Computed values

HSE06 run on Li2GaGeO3N (P2_1) finished: computed band gap = 4.70 eV
r²SCANh, of the electrons alone, at long wavelengths run on cadmium metatantalate (CdTa2O6) (Pmn2_1) finished: refractive index anisotropy (Δn) = 0.058, optical index n = 2.203
r²SCAN+rVV10 run on D024 ZrPd3 (P63/mmc), (10-11) surface finished: γ_surf = 2.29 J/m²
r²SCAN+U run on La4Ni2ZrTiO12 (P-1) (remark: without LO-TO splitting) finished: highest phonon wavenumber at q = 0 (without LO–TO splitting) = 752 cm-1
r2SCAN run on metaboric acid (HBO2) (C2) finished: average volume per atom = 6.9 Å3/atom [measured: HBO2 (P21/c): volume = 8.79 Å³/atom (183 K, diffraction)]
Boltzmann transport at a constant relaxation time (r²SCAN's bands fitted to HSE06's, with spin-orbit coupling) run on LuAgMgTe3 (P6_3mc), temperature: 600, bands: hse06, doping: 19 finished: Seebeck coefficient at 600 K and a hole concentration of 10¹⁹ cm⁻³ in the constant relaxation time approximation = 377 μV/K, conductivity mass of holes (p = 10¹⁹ cm⁻³, T = 600 K) = 0.64 m_0, p-type complexity factor N_v*K* at 600 K and p = 10¹⁹ cm⁻³ = 1.8, power factor S²σ at optimal hole doping at 600 K for a relaxation time of 10 fs = 15.7 μW/(cm K²), maximum p-type power factor along the best axis at 600 K (τ = 10 fs) = 16.2 μW/(cm K²), ratio of the maximum p-type power factor along the best axis to the worst-axis power factor at the same carrier concentration and 600 K = 1.1
r²SCAN+U run on Ag2Ni3Mn3FePt(AsO4)2(PO4)4 (C2) finished: bulk modulus B_0 = 125 GPa
Meep, on r²SCAN+rVV10 with the gap of HSE06 run on Ac2O2Te (I4/mmm) finished: efficiency η of a metalens zone (λ = 532 nm) = 62 %
DD-r²SCANH with spin-orbit coupling run on Na2ZnTiS4 (I-4) finished: computed band gap = 3.62 eV
r²SCAN+rVV10 run on Na3AgTe2 (Ibam) finished: total magnetic moment per atom = 0.00 μB/atom
HSE06 with spin-orbit coupling run on TlPb2BiAsF5 (P3m1) finished: proportion of conduction band edge spin polarization along one axis, HSE06 hybrid functional = 50 %, HSE06 spin-splitting energy ΔE at the CBM = 144 meV, HSE06+SOC band gap = 0.91 eV, proportion of spin along one axis at the top of the valence band (HSE06 functional) = 50 %, valence-band-edge spin splitting calculated with HSE06 = 52 meV, VBM k-linear spin-splitting strength (HSE06+SOC) = 0.78 eV Å
r²SCAN+rVV10 run on Y6Bi5Te7 (Pccm) finished: D_calc = 7.75 g/cm3, E_compound − E_competing phases = 31 meV/atom, cohesive energy E_c = 4.37 eV per atom, DOS at the Fermi level = 0.16 per eV per atom
r²SCAN+rVV10, from the Fermi surface run on Po3Se4 (C2/c) finished: average Drude plasma frequency = 3.70 eV
r2SCAN run on Cd4OS3 (Pmn2_1), (110)-oriented surface finished: VBM depth below vacuum = 6.54 eV
r²SCAN+U with independent particles and r²SCAN+U's gap, where absorption reaches 1 per μm run on La2TiVO6 (P2_1/c) (remark: by direct transitions alone, 0.16 eV above the indirect gap) finished: E(α = 1 μm⁻¹) = 1.19 eV
r2SCAN run on BaSrLa2O4 (P4/mmm), (100)-oriented surface finished: γ_surf = 0.55 J/m²
r2SCAN run on CaN4 (P4/mbm) finished: spin polarization P of the electric current (P < 0 for minority spin) = 0.00 %, smallest principal plasma frequency = 2.35 eV, largest principal plasma frequency = 3.26 eV, resistivity–mean free path product = 18.9 10⁻¹⁶ Ω m², product of bulk resistivity and mean free path along the most favourable axis = 16.0 10⁻¹⁶ Ω m², ρλ along the worst axis = 29.8 10⁻¹⁶ Ω m²
r2SCAN run on Tm6BiO12 (R-3), (0001)-oriented surface finished: γ_surf = 0.96 J/m²
optB86b-vdW run on AgBiTi2O6 (R3) finished: E_f = -2.27 eV per atom
r2SCAN run on CoIr4 (I4/m) finished: average volume per atom = 13.7 Å3/atom
r²SCAN+D4 run on GaGeTe3 (R3m) finished: D_calc = 5.79 g/cm3, E_compound − E_competing phases = 88 meV/atom, DOS at the Fermi level = 0.48 per eV per atom
r²SCAN, with independent particles run on La3Ni2B2N3 (I4/mmm) finished: imaginary refractive index k of the film at 248 nm = 1.23, Re(ñ) of the film at 248 nm = 2.30
r²SCAN, with independent particles run on Hf2BBi (P6_3/mmc) finished: imaginary refractive index k of the film at 193 nm = 2.04, Re(ñ) of the film at 193 nm = 1.59, layer thickness d (OD = 3, λ = 193 nm) = 53 nm
Boltzmann equation in r²SCAN run on wurtsalt ZnZrN2, temperature: 300, grain: 20 finished: r2SCAN BTE lattice thermal conductivity at 300 K, averaged over x, y and z = 7.83 W/(m·K), worst-direction phonon thermal conductivity k_ph at 300 K (Boltzmann transport, r2SCAN) = 7.02 W/(m·K), r2SCAN Boltzmann-transport lattice thermal conductivity anisotropy (highest/lowest direction) at 300 K = 1.17, average relative linewidth ⟨Γ/ω⟩ at 300 K from the r2SCAN phonon Boltzmann equation = 3.41 %, relative coherence contribution to the lattice thermal conductivity at 300 K (BTE, r2SCAN) = 3.05 %, average lattice thermal conductivity at 300 K for a grain size of 20 nm (r2SCAN) = 3.9 W/(m·K)